MnZnAsF (P3m1, trigonal), at 6 GPa; GGA-PBEsol; average DOS within approximately ±0.2 eV of the Fermi level: 0.365 states/eV per atom; average v_F: 3.510 10⁵ m/s; spin polarisation in the vicinity of the Fermi level: -42.13 %; largest atomic spin magnetic moment: 4.036 μ_B
TaNbCN (P4/mmm, tetragonal), +4.5% uniaxial strain along [001]; SCAN; average DOS within approximately ±0.2 eV of the Fermi level: 0.381 states/eV per atom; average v_F: 8.406 10⁵ m/s; E(ε) − E(0): 36.40 meV atom⁻¹; σ_uniaxial (tensile > 0): 22.54 GPa
gamma-cobalt orthosilicate, +3% biaxial strain in the (001) plane; SevenNet-l3i5 (machine-learned potential); E(ε) − E(0): 3.963 meV atom⁻¹; mean in-plane stress σ_∥ (positive = tensile): 3.615 GPa
beta-silver telluride (P2₁/c, monoclinic), +4.5% shear strain between [010] and [100]; r²SCAN+D3(BJ); theoretical band gap: 0.0 eV [lab value: unstrained Ag2Te (P21/c): band gap 0.06 eV]
MgZn₃O₄ (Pm, monoclinic); PET-OMat-S (machine-learned potential); volume per atom: 12 Å³ per atom
PbSi₇C₄Ge₄ (P3m1, trigonal); rev-vdW-DF2; density: 4.868 g cm⁻³; mean distance to the closest neighbouring atom: 2.191 Å; cell length a: 3.073 Å; c-axis length: 30.96 Å; average Pb-site bond length (10 nearest neighbors): 3.147 Å
2H-WSe2 (P63/mmc), +3% biaxial strain in the (0001) plane, other dimensions held; GW (G0W0@PBE) (remark: doubtful); theoretical band gap: 1.0 eV [lab value: unstrained WSe2 (2H, P63/mmc): band gap 1.2 eV]
SrCaZrMnO6 (Pmmm); GGA-PBEsol; magnetic moment: 0.3 μ_B/atom
barium zinc oxysulfide (BaZnOS) (Cmcm, orthorhombic); r2SCAN meta-GGA; cell length a: 3.954 Å; cell length b: 12.90 Å; c-axis length: 6.124 Å; density: 5.331 g cm⁻³; mean distance to the closest neighbouring atom: 2.285 Å [lab value: a = 3.962, b = 12.854, c = 6.117 Å (240 K, diffraction, on the paper's own axes)]
hafnium oxide (HfO₂) (P4₂/nmc, tetragonal); GGA-PBE; theoretical min. direct gap: 4.791 eV [lab value: HfO2 (phase not stated): smallest direct gap 5.9 eV]
GeSb₂Se₄, sheet; DFT-LDA; average two-dimensional elastic modulus E_2D: 101.5 N/m
Ga₇AlP₃As₅ (Pm, monoclinic); PET-OMAD-S (machine-learned potential); K_0: 70 GPa
SiGe (P3m1, trigonal); GFN1-xTB (tight binding); volume per atom: 23 Å³ per atom
CeLaSb₂Te₂ (P4mm, tetragonal); GGA-PBEsol; formation energy per atom: -1.2 eV atom⁻¹
In₃SbSe₃Te₃ (Pm, monoclinic); PBE+D3(BJ); average DOS within approximately ±0.2 eV of the Fermi level: 0.181 states/eV per atom
Al₃InO₆ (R3, rhombohedral); HSE06@PBE; theoretical min. direct gap: 5.255 eV
Ag3Cu2NiSn2 (Amm2), -0.75% biaxial strain in the (010) plane; optB88-vdW; average DOS within approximately ±0.2 eV of the Fermi level: 0.425 states/eV per atom; E(ε) − E(0): 0.627 meV atom⁻¹; mean in-plane stress σ_∥ (positive = tensile): -0.833 GPa
MnFe₂PdAs₈ (P2/m, monoclinic); GGA-PBE; magnetic moment: 0.1 μ_B/atom
HfZr₂O₆ (Immm, orthorhombic), at 3 GPa; GGA-PBEsol; d_max from Zr to its first coordination shell: 2.188 Å; volumetric strain: -1.114 %
GeHfCSn (R3m, rhombohedral); GGA-PBEsol; formation energy per atom: 0.4 eV atom⁻¹
MgPbZn2Te4 (P-4m2); PBE+D3(BJ); harmonic average of the effective mass of holes over crystal directions: 0.673 m₀
RbGaO₂ (Fd-3m, cubic), +2% biaxial strain in the (001) plane; r2SCAN meta-GGA (remark: doubtful); harmonic average of the effective mass of holes over crystal directions: 2.027 m₀
ZnCdGaAl₃O₈ (R3m, rhombohedral), -1.5% biaxial strain in the (0001) plane; HSE06@PBE; theoretical band gap: 4.6 eV
VNiP (F-43m, cubic); GGA-PBEsol; formation energy per atom: -0.4 eV atom⁻¹
SnGeSi₂O₈ (C2, monoclinic); HSE06@PBE; theoretical band gap: 5.1 eV
ZnGa₄ (Ccce, orthorhombic), on the lattice of AuGa4; GGA-PBE; average DOS within approximately ±0.4 eV of the Fermi level: 0.404 states/eV per atom
rutile VO2 (P42/mnm), +1.2% biaxial strain in the (001) plane; WC; average DOS within approximately ±0.2 eV of the Fermi level: 0.516 states/eV per atom; spin polarisation in the vicinity of the Fermi level: 95.89 %; largest atomic spin magnetic moment: 1.040 μ_B
niobium diarsenide (NbAs₂) (I4/mmm, tetragonal); PBE+D3(BJ) (remark: doubtful); average v_F: 8.120 10⁵ m/s
AuAlSe₂ (P-3m1, trigonal); r2SCAN meta-GGA; average DOS within approximately ±0.2 eV of the Fermi level: 0.249 states/eV per atom; average v_F: 2.980 10⁵ m/s
Y₂GaN₃ (I4/mmm, tetragonal); GGA-PBE (remark: doubtful: it includes the strain energy of another functional's geometry); formation energy per atom: -1.0 eV atom⁻¹
MoCo2Al (P4/mmm), on the lattice of TiCo2Al; GGA-PBEsol; average DOS within approximately ±0.2 eV of the Fermi level: 0.821 states/eV per atom; average v_F: 2.361 10⁵ m/s; spin polarisation in the vicinity of the Fermi level: 51.49 %; c11: 430.9 GPa; c12: 127.3 GPa; c13: 233.8 GPa
In7N2P3As2 (Cm); MACE-MPA-0+D3(BJ) (machine-learned potential); volume per atom: 23 Å³ per atom